| crystal | symmetry | system | method | remark | highest zone-center phonon frequency [cm-1] | measured |
|---|---|---|---|---|---|---|
| cubic Cu3Pd | Pm-3m, cubic | keeping the PdAu3 lattice | DFT-PBE | without LO-TO splitting | 71 | - |
| rhombohedral MgO5Zn4 | R3m, rhombohedral | - | MACE-MPA-0 (machine-learned potential) | without LO-TO splitting | 548 | - |
| C | - | 2D sheet, in-plane εxx = εyy = +2.4% | AIREBO (force field) | without LO-TO splitting | 1563 | - |
| zinc-blende SiGe | F-43m | -2% uniaxial strain along [111] | PET-OMAD-S (machine-learned potential) | without LO-TO splitting | 411 | Si0.5Ge0.5 (diamond-type random alloy, Fd-3m): highest zone-centre phonon = 490 cm⁻¹ (film, 300 K, Raman scattering) |
| trigonal CdTe2Zn | P3m1, trigonal | +1.5% (0001) biaxial strain | DFT-PBE | without LO-TO splitting | 163 | - |
| WMoS2Te2 | P-6m2 | - | PBE+D3(BJ) | without LO-TO splitting | 432 | - |
| WMoS2Se2 | P-6m2 | -0.5% biaxial strain in the (0001) plane | GFN1-xTB (tight binding) | doubtful: it relaxed to a cell whose proportions differ from the given one's by over 8%; without LO-TO splitting | 400 | - |
| monoclinic PdPtRu2Si4 | Pm, monoclinic | - | MACE-MPA-0 (machine-learned potential) | without LO-TO splitting | 375 | - |
| monoclinic SSeTe2Zn4 | Pm, monoclinic | - | PET-OMat-S+D3(BJ) (machine-learned potential) | without LO-TO splitting | 293 | - |
| BaSrIn2O5 | Cc | - | SevenNet-0 (machine-learned potential) | without LO-TO splitting | 601 | - |
| trigonal AlAsInP | P3m1, trigonal | -2.4% (0001) biaxial strain, out-of-plane dimension fixed | revPBE+D3(BJ) | without LO-TO splitting | 433 | - |
| trigonal S4SnTi | P-3m1, trigonal | +2.4% (0001) biaxial strain | DFT (LDA) | without LO-TO splitting | 361 | - |
| cubic Li3Bi | Fm-3m | -1.2% biaxial strain in the (001) plane | PBE+D3(BJ) | without LO-TO splitting | 351 | - |
| tetragonal Ru2TiW | P4/mmm, tetragonal | - | MACE-MPA-0 (machine-learned potential) | without LO-TO splitting | 271 | - |
| Cs2SBrF6 | Fm-3m | - | PET-MAD-S 1.6 (machine-learned potential) | without LO-TO splitting | 610 | - |
| tetragonal MgN2 | I4/mmm, tetragonal | - | DFT-PBEsol | without LO-TO splitting | 1505 | - |
| tetragonal Ge2NaZn2 | I4/mmm, tetragonal | - | DFT-PBEsol | without LO-TO splitting | 252 | - |
| tetragonal GeO2 | - | [100], [001] shear strain component = +2.25% | rigid-ion Morse (force field) | without LO-TO splitting | 975 | unstrained GeO2 (rutile-type, P42/mnm): highest zone-centre phonon = 873 cm⁻¹ (300 K, micro-Raman spectroscopy) |
| rhombohedral Cd2SSe | R3m, rhombohedral | +1.5% (0001) biaxial strain | DFT-PBEsol | without LO-TO splitting | 259 | - |
| Ga2AsSb | P3m1 | - | SevenNet-0 (machine-learned potential) | without LO-TO splitting | 198 | - |
| trigonal C4HfSi3 | P3m1, trigonal | - | MACE-MPA-0 (machine-learned potential) | without LO-TO splitting | 778 | - |
| orthorhombic AlGaPSb | Pmm2, orthorhombic | keeping the GaAlAsSb lattice | optB88-vdW | without LO-TO splitting | 342 | - |
| CdMgSe2 | P3m1 | - | DFT (LDA) | doubtful; without LO-TO splitting | 273 | - |
| hexagonal MoS4W | P-6m2, hexagonal | - | GFN1-xTB (tight binding) | doubtful: it relaxed to a cell whose proportions differ from the given one's by over 8%; without LO-TO splitting | 445 | - |